DFT results

* orthorhombic NbMoAs2 [Pmm2, orthorhombic], (010) biaxial strain, ε = +1%: PBEsol cell parameter a 3.382 Å, b 3.361 Å, unit-cell edge length c 5.861 Å, density 8.442 g cm⁻³, nearest-neighbor distance averaged over all atoms 2.569 Å, min. Mo–1NN distance 2.562 Å
* Ni8Ge3Si5 [Pm], -0.75% biaxial strain in the (001) plane: PBEsol cell parameter a 5.183 Å, b 3.332 Å, unit-cell edge length c 11.31 Å, density 7.042 g cm⁻³, nearest-neighbor distance averaged over all atoms 2.279 Å, min. Si–1NN distance 2.256 Å
* tetragonal SrHfO3 [P4/mbm, tetragonal], -1.5% uniaxial strain parallel to [110]: r2SCAN cell parameter a 5.700 Å, unit-cell edge length c 4.152 Å, density 7.733 g cm⁻³, nearest-neighbor distance averaged over all atoms 2.171 Å, min. Sr–1NN distance 2.618 Å, distance from strontium to the furthest atom in its first coordination sphere 2.850 Å [measured: unstrained SrHfO3 (orthorhombic perovskite, Pnma): density = 7.6 g/cm³]
* cubic CaZrO3: r2SCAN cell parameter a 4.112 Å, density 4.283 g cm⁻³, nearest-neighbor distance averaged over all atoms 2.226 Å, min. Zr–1NN distance 2.056 Å, distance from zirconium to the furthest atom in its first coordination sphere 2.056 Å [measured: a = 4.02 Å (diffraction); CaZrO3 (perovskite type, Pnma): density = 4.621 g/cm³ (X-ray cell volume)]
* WSiC2 [P3m1], +1.5% biaxial strain in the (0001) plane: PBEsol cell parameter a 3.136 Å, unit-cell edge length c 5.545 Å, density 8.296 g cm⁻³, nearest-neighbor distance averaged over all atoms 1.944 Å, min. C–1NN distance 1.899 Å, distance from carbon to the furthest atom in its first coordination sphere 2.096 Å
* monoclinic BiNiO2F2 [C2/c, monoclinic]: PBE+U cell parameter a 11.89 Å, b 5.356 Å, unit-cell edge length c 5.442 Å, conventional unit cell angle β 113.1 deg
* orthorhombic FeNiB2 [Amm2, orthorhombic]: PBE cell parameter a 2.995 Å, b 2.913 Å, unit-cell edge length c 7.349 Å, density 7.052 g cm⁻³, nearest-neighbor distance averaged over all atoms 1.963 Å
* tetragonal FeCoB2 [I-4m2, tetragonal]: PBEsol cell parameter a 2.909 Å, unit-cell edge length c 14.57 Å, density 7.346 g cm⁻³, nearest-neighbor distance averaged over all atoms 1.942 Å, min. B–1NN distance 1.797 Å, distance from boron to the furthest atom in its first coordination sphere 1.797 Å
* monoclinic ordered In0.5Ga0.25Al0.25As0.75P0.25 [Cm, monoclinic], (001) biaxial strain, ε = +2.4%: PBEsol cell parameter a 13.97 Å, b 4.216 Å, unit-cell edge length c 7.007 Å, density 4.777 g cm⁻³, nearest-neighbor distance averaged over all atoms 2.473 Å, min. P–1NN distance 2.372 Å
* orthorhombic ordered Sn0.75Si0.25O2 [Pmmm, orthorhombic], (010) biaxial strain, ε = +1%: PBE cell parameter a 3.148 Å, b 6.557 Å, unit-cell edge length c 6.771 Å, density 6.086 g cm⁻³, nearest-neighbor distance averaged over all atoms 1.975 Å, min. Si–1NN distance 1.856 Å
* Ruddlesden-Popper Sr2ZrO4, (001) biaxial strain, ε = +2.4%: r2SCAN cell parameter a 4.222 Å, unit-cell edge length c 12.60 Å, density 4.887 g cm⁻³, nearest-neighbor distance averaged over all atoms 2.178 Å, min. Zr–1NN distance 2.087 Å, distance from zirconium to the furthest atom in its first coordination sphere 2.111 Å
* tetragonal Zr2VIn2 [P4/mbm, tetragonal]: PBE cell parameter a 7.384 Å, unit-cell edge length c 4.028 Å
* trigonal ScGe2SbTe5 [P3m1, trigonal], (0001) biaxial strain, ε = -1.5%: rev-vdW-DF2 cell parameter a 4.151 Å, unit-cell edge length c 17.27 Å, density 6.122 g cm⁻³, nearest-neighbor distance averaged over all atoms 2.916 Å, min. Ge–1NN distance 2.889 Å, distance from germanium to the furthest atom in its first coordination sphere 3.078 Å
* In6GaAlN8 [Pm], at 3 GPa: PBE cell parameter a 5.978 Å, b 3.451 Å, unit-cell edge length c 11.27 Å, density 6.413 g cm⁻³, nearest-neighbor distance averaged over all atoms 2.064 Å, min. Ga–1NN distance 1.932 Å
* CaF2-type NiSi2: PBEsol cell parameter a 5.389 Å, density 4.874 g cm⁻³, nearest-neighbor distance averaged over all atoms 2.334 Å [measured: a = 5.393 Å (CaF2 type), density = 4.84 g/cm³ (C1 (CaF2 type))]
* monoclinic WAsI [Pm, monoclinic], (001) biaxial strain, ε = -1.5%: r²SCAN+D3(BJ) cell parameter a 6.148 Å, b 3.378 Å, unit-cell edge length c 13.30 Å, density 9.278 g cm⁻³, nearest-neighbor distance averaged over all atoms 2.631 Å, min. I–1NN distance 2.709 Å